{"formula": "orthorhombic GaInN4Sc2", "sg": "Pmmm, No. 47", "xc": "GW (G₀W₀@PBE)", "computed smallest direct gap [eV]": 0.778}
{"formula": "cubic LiPt2", "sg": "Fd-3m, No. 227", "xc": "PBE", "volume [Å³/atom]": 17.1, "expt.": "volume 18.29 Å³/atom (diffraction)"}